First-principles data

Cu₂InScO₄ (No. 12) by PBEsol => computed lowest direct band-gap energy E_dir 1.245 eV
GeS₂ (No. 43), uniaxial [010] strain of +1.6%, laterally clamped by HSE06 => computed lowest direct band-gap energy E_dir 3.623 eV, E(ε) − E(0) 1.253 meV/atom, applied uniaxial stress (σ > 0 for tension) 0.865 GPa
Mg₃N₂ (No. 167) by CAM-B3LYP => computed lowest direct band-gap energy E_dir 5.562 eV [observed: Mg3N2 (anti-bixbyite, Ia-3): band gap = 2.8 eV]
orthorhombic ZnGeN₂ (No. 33) by mTASK => computed lowest direct band-gap energy E_dir 2.827 eV [observed: band gap = 3.2 eV]
Y₂SSeH₂ (No. 164) by HSE06 => computed lowest direct band-gap energy E_dir 2.817 eV
beta-Si₃N₄ (No. 176), under biaxial strain of +0.5% in the (0001) plane by r²SCAN => computed lowest direct band-gap energy E_dir 5.239 eV [observed: unstrained Si3N4 (c (cubic), Fd-3m): band gap = 4.8 eV]
Mg₃CaO₄ (No. 47) by TPSS => computed lowest direct band-gap energy E_dir 4.320 eV
Cs2Ag2ThS4 (C2/m) by HSE06 => computed lowest direct band-gap energy E_dir 2.400 eV
CaO by HSE12s => computed lowest direct band-gap energy E_dir 6.075 eV [observed: smallest direct gap = 7.08 eV (assigned to Γ though others put the least direct gap at X, at an unstated temperature)]
GeSi3 (P3m1), at 2 GPa by r²SCAN => computed lowest direct band-gap energy E_dir 1.076 eV
ZrSn₂S₂Se₄ (No. 156) by HSE06+D3(BJ) => computed lowest direct band-gap energy E_dir 1.530 eV, hole conductivity effective mass (directional harmonic mean) 0.740 m₀, G_VRH 26.74 GPa, polycrystalline Young's modulus (Hill) 66.19 GPa, second-order elastic constant C11 131.1 GPa, second-order elastic constant C12 32.16 GPa
ordered Sn₀.₂₅Ge₀.₇₅S (No. 6), under biaxial strain of -2.4% in the (001) plane by r²SCAN => computed lowest direct band-gap energy E_dir 0.918 eV [observed: Sn0.25Ge0.75S (Pnma): smallest direct gap = 1.43 eV (nanostructure, diffuse reflectance)]
Lu₂Zr₂S₇ (No. 227) by PBEsol => computed lowest direct band-gap energy E_dir 0.238 eV
CdZn5S4Se2 (P3m1), +6.75% shear strain between [0001] and [11-20] by LDA => computed lowest direct band-gap energy E_dir 1.226 eV
Lu₂Ge₂O₇ (No. 12), in the unit cell of Sc₂Ge₂O₇ by HSE06 => computed lowest direct band-gap energy E_dir 6.230 eV
1T-HfS2 (P-3m1), -0.75% biaxial strain in the (0001) plane by PBE0 => computed lowest direct band-gap energy E_dir 3.648 eV
Cu₂ZnGeS₃Te (No. 8), [001]–[010] shear strain: +4.5% by PBEsol (remark: doubtful: the gap is so narrow that the bands may be crossed or inverted) => computed lowest direct band-gap energy E_dir 0.147 eV
Sn2SiSe6 (R-3), on the lattice of Sn2GeSe6 by LDA => computed lowest direct band-gap energy E_dir 0.536 eV
K₃ScCl₆ (No. 148), +0.8% uniaxial strain parallel to [0001] by HSE12 => computed lowest direct band-gap energy E_dir 6.418 eV, E(ε) − E(0) 0.111 meV/atom, applied uniaxial stress (σ > 0 for tension) 0.147 GPa
Bi₄Se₃O₄ (No. 38), (010) biaxial strain, ε∥ = -3.6%, ε⊥ = 0 by HLE16 => computed lowest direct band-gap energy E_dir 1.708 eV
TiSi₂C₃ (No. 156) by evGW0@r2SCAN => computed lowest direct band-gap energy E_dir 2.056 eV
4H-ZnS (No. 186), [1-100]–[11-20] shear strain: +6.75% by r²SCAN => computed lowest direct band-gap energy E_dir 2.560 eV [observed: unstrained ZnS (4H, P63mc): band gap = 3.85 eV]
cassiterite (SnO₂), [100]–[001] shear strain: +3% by HSE06 => computed lowest direct band-gap energy E_dir 2.787 eV [observed: unstrained SnO2 (P42/mnm): band gap = 3.5 eV (approximate)]
Ba₃Lu₄O₉ (No. 155), under biaxial strain of -1% in the (0001) plane by HSE06 => computed lowest direct band-gap energy E_dir 4.755 eV [observed: unstrained Ba3Lu4O9 (R3): band gap = 5.64 eV (powder, diffuse reflectance)]